Formula  Space group  System  Method  E<sub>form</sub> [eV atom⁻¹]  measured
hexagonal lanthanum bromide  -  r2SCAN+rVV10 optimized structure  RPA  -2.25  formation enthalpy -907.2 kJ/mol
Th<sub>7</sub>Rh<sub>3</sub>  P6<sub>3</sub>mc  -  rVV10  -0.57  formation enthalpy -757.3 kJ/mol (hexagonal, 298 K)
Bi<sub>2</sub>O<sub>2</sub>Se (bismuth oxyselenide)  I4/mmm  -  BLYP  -0.89  formation enthalpy -438 kJ/mol (give or take 0.035, at 298 K, from decomposition pressures)
rock-salt sodium bromide  -  -  PBE0  -1.73  formation enthalpy -361 kJ/mol, or -1.871 eV/atom (compiled standard enthalpy)
B20 iron monosilicide  -  -  LAK  0.00  formation enthalpy -19.2 kcal/mol (FeSi type)
Zn<sub>2</sub>In<sub>2</sub>S<sub>5</sub>  R3m  -  revPBE  -0.56  -
Nd<sub>3</sub>Ni<sub>13</sub>B<sub>2</sub>  P6/mmm  -  rev-vdW-DF2  -0.39  -
rock-salt AgF  Fm-3m  -  PBE0  -1.07  formation enthalpy -204.6 kJ/mol (rock salt (B1), 298.15 K)